revPBE predicts that HfGeO4 [P-4m2] has a cell volume per atom of 11.1 Å³ per atom. Measurements on HfGeO4 (I41/a) find a volume of 10.34 Å³/atom (diffraction).
DFT (PBE) predicts that CdHgSTe [P3m1] (-1.5% biaxial strain in the (0001) plane) has a lowest optical phonon frequency at Γ (imaginary shown as negative) of 21.82 cm^-1.